Simulation summary

[vdW-DF-cx] NiO2 (No. 186), -1.5% (0001) biaxial strain (remark: doubtful: it relaxed to a cell whose proportions differ from the given one's by over 8%; without LO-TO splitting): highest Γ-point phonon frequency = 672 cm-1
[DFT (r2SCAN)] AlCu2BSe4 (No. 82), uniaxial [001] strain of +3%, laterally clamped (remark: without LO-TO splitting): highest Γ-point phonon frequency = 517 cm-1
[DFT-PBEsol] Mn2InC2 (Cmmm) (remark: not the ground state; without LO-TO splitting): highest Γ-point phonon frequency = 908 cm-1
[DFT-PBEsol] LuPO4 (No. 125) (remark: without LO-TO splitting): highest Γ-point phonon frequency = 980 cm-1 [measured: LuPO4 (I41/amd): highest zone-centre phonon 1069 cm⁻¹ (single crystal, polarized micro-Raman at room temperature)]
[DFT-PBEsol] zinc-blende ZnSe, uniaxial strain ε = +3% along [001] (remark: without LO-TO splitting): highest Γ-point phonon frequency = 208 cm-1 [measured: unstrained ZnSe (zinc blende, F-43m): highest zone-centre phonon 205 cm⁻¹ (powder, 300 K, Raman scattering)]
[DFT-PBEsol] NaMgAt3 (P63/mmc), at 3 GPa (remark: without LO-TO splitting): highest Γ-point phonon frequency = 302 cm-1
[DFT-PBEsol] LaCsO2 (No. 194) (remark: without LO-TO splitting): highest Γ-point phonon frequency = 422 cm-1
[DFT (r2SCAN)] Ta5Cr (P-3m1) (remark: without LO-TO splitting): highest Γ-point phonon frequency = 214 cm-1
[DFT-PBEsol] Li2CaMgBr4Cl2 (P1), -2% uniaxial strain along [010] (remark: without LO-TO splitting): highest Γ-point phonon frequency = 302 cm-1
[DFT (r2SCAN)] SnTl2ZnAs4 (No. 121) (remark: without LO-TO splitting): highest Γ-point phonon frequency = 216 cm-1
[CHGNet 0.3.0 (machine-learned potential)] Sc2HfVO (P4/mmm) (remark: not the ground state; without LO-TO splitting): highest Γ-point phonon frequency = 403 cm-1
[SevenNet-0+D3(BJ) (machine-learned potential)] Zn4Mg3S5Se2 (No. 160) (remark: without LO-TO splitting): highest Γ-point phonon frequency = 360 cm-1
[DFT-PBEsol] TaWAu8 (Cmmm) (remark: without LO-TO splitting): highest Γ-point phonon frequency = 172 cm-1
[HSE12] Mg2Zr2Hg (I4/mmm) (remark: without LO-TO splitting): highest Γ-point phonon frequency = 253 cm-1
[DFT-PBEsol] CdSiBi2 (No. 122), uniaxial strain ε = +1% along [100] (remark: without LO-TO splitting): highest Γ-point phonon frequency = 294 cm-1
[DFT (r2SCAN)] InAl2PAs2 (P3m1) (remark: without LO-TO splitting): highest Γ-point phonon frequency = 422 cm-1